DFT results

When ScZnInO₄ (R3m, #160) is calculated with HSE06 hybrid DFT, the computed band gap is 3.49 eV.
We ran HSE06@PBE on the (112̄0) MgZnO₂ surface (P3m1, #156) (thickness t = 6.5 Å) and found that its computed band gap is 4.00 eV. As measured, Mg0.5Zn0.5O (alloy) has a band gap of 4.5 eV (film, metastable solid solution).
When K₂Ag₂TiTe₄ (P4₂/mcm, #132) is calculated with SCAN, the computed band gap is 0.97 eV.
We ran DFT-LDA on the (001) surface of rock-salt HfN (Fm-3m) (4.5 Å film) and found that its computed band gap is 0.00 eV. Measurements on bulk HfN (Fm-3m) find a band gap of 0 eV (a metal, no gap).
When the (1 0 0) GaAlS₃ surface (C2/m, #12) (thickness t = 15.1 Å) is calculated with HSE06@PBE, the computed band gap is 2.58 eV.
When the (0 0 1) PdNi surface (C2/m, #12) (thickness t = 17.3 Å) is calculated with DFT-LDA, the computed band gap is 0.00 eV.
We ran HSE06@PBE on the (0001) β-Si₃N₄ surface (thickness t = 7.2 Å) and found that its computed band gap is 3.33 eV. As measured, bulk Si3N4 (amorphous) has a band gap of 5.0 eV (298 K).
When Hf₂Sn₂S₃Se₅ (Pm, #6) is calculated with revPBE, the computed band gap is 0.00 eV.
When a (110) film of Cs₂WCl₆ (~7 Å thick) is calculated with rev-vdW-DF2, the computed band gap is 0.00 eV.
When TiSiO₄ (Pmc2₁, #26) is calculated with HSE06 hybrid DFT, the computed band gap is 5.45 eV.
We ran r2SCAN meta-GGA on ScCdGaC₂ (P4̄m2, #115) and found that its computed band gap is 0.56 eV.
When ZnSiO₃ (C2/m, #12) is calculated with revPBE, the computed band gap is 2.91 eV.
When Cd₄SSeTe₂ (Cm, #8) is calculated with HSE03, the computed band gap is 0.75 eV.
We ran HSE06 hybrid DFT on the (112̄0) CdZnSSe surface (P3m1, #156) (thickness t = 8.2 Å) and found that its computed band gap is 2.78 eV. In experiments on Cd0.5Zn0.5S0.5Se0.5 (wurtzite, P63mc), the band gap is 2.43 eV (film, 300 K, optical transmission).
We ran GGA-PBEsol on the (0 1 0) Si₂N₂O surface (Cmc2₁, #36) (thickness t = 5.5 Å) and found that its computed band gap is 2.51 eV.
When Hf₂NiPtGe₂ (P4̄m2, #115) is calculated with DFT-LDA, the computed band gap is 0.38 eV.
When Sr2AlTaO6 (P4/mmm) is calculated with r2SCAN meta-GGA, the computed band gap is 1.42 eV.
When the (100) surface of bct Sn (I4/mmm) (11.9 Å film) is calculated with GGA-PBE, the computed band gap is 0.00 eV. In experiments on bulk Sn (α (gray tin)), the band gap is 0.0 eV.
We ran HSE03 on RbAsF₆ (R3̄, #148) and found that its computed band gap is 7.04 eV.
When the (110) surface of diamond cubic Si (Fd-3m) (11.6 Å film, hydrogen-capped) is calculated with GGA-PBEsol, the computed band gap is 0.88 eV. In the lab, bulk Si (adamantine, Fd-3m) shows a band gap of 1.12 eV (300 K).
We ran HSE03 on the (1 1 0) Pb₂TeS surface (P4/mmm, #123) (thickness t = 12.6 Å) and found that its computed band gap is 0.82 eV.
We ran DFT-LDA on Al₂NP (Pmc2₁, #26) and found that its computed band gap is 0.52 eV.
We ran HSE06 hybrid DFT on the (11-20) surface of In3Al2P2As3 (R3m) (8.3 Å film) and found that its computed band gap is 1.97 eV.
We ran HSE06@PBE on the (110) surface of Ga2Al2PN3 (Fmm2) (9.5 Å film) and found that its computed band gap is 1.70 eV.